DFT results

With GFN1-xTB (tight binding), we obtain for SiGe [Pmma] (biaxially strained by -3% in the (100) plane) (remark: without LO-TO splitting) a highest zone-center phonon frequency of 448 cm-1. Measurements on Si0.5Ge0.5 (diamond-type random alloy, Fd-3m) find a highest zone-centre phonon of 490 cm⁻¹ (film, 300 K, Raman scattering). Calculations on Sr$_{2}$HfTiO$_{6}$ [P4/m] with MACE-MPA-0 (machine-learned potential) (remark: without LO-TO splitting) yield a highest zone-center phonon frequency of 771 cm-1. Calculations on TaNbO$_{5}$ [Pmc2$_{1}$] with PBEsol (remark: without LO-TO splitting) yield a highest zone-center phonon frequency of 998 cm-1. Calculations on ZrSi$_{3}$Ge$_{4}$ [Pm] with PET-MAD-S 1.6 (machine-learned potential) (remark: without LO-TO splitting) yield a highest zone-center phonon frequency of 517 cm-1. Calculations on PbMnO3 [P63/mmc] with r²SCAN (remark: without LO-TO splitting) yield a highest zone-center phonon frequency of 692 cm-1. Calculations on W$_{2}$Mo [P$\bar{3}$m1] (biaxially strained by +0.75% in the (0001) plane) with EAM (force field) (remark: without LO-TO splitting) yield a highest zone-center phonon frequency of 238 cm-1. With SevenNet-0 (machine-learned potential), we obtain for YGaN$_{2}$ [P$\bar{4}$m2] (remark: without LO-TO splitting) a highest zone-center phonon frequency of 510 cm-1. Calculations on marcasite-type OsP2 [Pnnm] (+2% uniaxial strain along [100], other dimensions held) with r²SCAN (remark: without LO-TO splitting) yield a highest zone-center phonon frequency of 525 cm-1. With PBEsol, we obtain for MgLi$_{2}$ [Fd$\bar{3}$m] ((001)-plane biaxial strain: +2%, cell clamped out of plane) (remark: without LO-TO splitting) a highest zone-center phonon frequency of 475 cm-1. With GFN1-xTB (tight binding), we obtain for InAl3As4 [P-4m2] (remark: without LO-TO splitting) a highest zone-center phonon frequency of 354 cm-1. With MACE-MPA-0 (machine-learned potential), we obtain for antifluorite K$_{2}$OsBr$_{6}$ (remark: without LO-TO splitting) a highest zone-center phonon frequency of 202 cm-1. With PBE, we obtain for B2 NiMn [Pm$\bar{3}$m] (remark: without LO-TO splitting) a highest zone-center phonon frequency of 243 cm-1.